First-principles data

monoclinic TaSe3 (space group P21/m, No. 11) was studied in rev-vdW-DF2, where its V/N equals 22 Å3/atom.

Within MACE-MPA-0 (machine-learned potential), Ca2SnS2O2 (space group Pbam) is found to have a V/N of 19 Å3/atom.

orthorhombic In2Ga6As2Bi5Sb (space group Fmm2, No. 42) was studied in r²SCAN, where its V/N equals 31 Å3/atom.

cubic TiFeIrGa (space group F-43m, No. 216) was studied in r²SCAN, where its V/N equals 13 Å3/atom.

tetragonal V2In (space group I4/mmm, No. 139) was studied in r²SCAN, where its V/N equals 16 Å3/atom.

tetragonal LaTi2Ga4 (space group I4/mmm, No. 139) was studied in GGA-PBEsol, where its V/N equals 18 Å3/atom.

alpha-Sr2VO4 was studied in GGA-PBEsol, where its V/N equals 13 Å3/atom. In experiments on it, the volume is 13.22 Å³/atom (diffraction).

Within GGA-PBEsol, orthorhombic Rb2NiBi2 (space group Cmcm, No. 63) is found to have a V/N of 35 Å3/atom.

tetragonal CaHfV2O8 (space group I-4m2, No. 119) was studied in HSE, where its V/N equals 12 Å3/atom.

orthorhombic LaRhGe2 (space group Cmcm, No. 63) was studied in PET-MAD-S 1.6 (machine-learned potential), where its V/N equals 21 Å3/atom.

hexagonal Sc6Ni3PtCu6 (space group P-6, No. 174) was studied in PET-OMat-S (machine-learned potential), where its V/N equals 16 Å3/atom.

Within MACE-MPA-0 (machine-learned potential), monoclinic Hg2Mg3STe3Se (space group Pm, No. 6) is found to have a V/N of 32 Å3/atom.

trigonal In2Ga2P3As (space group P3m1, No. 156) was studied in HSE, where its V/N equals 24 Å3/atom.

monoclinic Ca2LaYGa4Si2Ge2 (space group C2/m, No. 12) was studied in MACE-MPA-0 (machine-learned potential), where its V/N equals 22 Å3/atom.

orthorhombic AlGaSbAs (space group Cmmm, No. 65) was studied in PET-OMAD-S (machine-learned potential), where its V/N equals 27 Å3/atom.

Within r²SCAN, tetragonal SrTaNO2 (space group I4cm, No. 108) is found to have a V/N of 13 Å3/atom.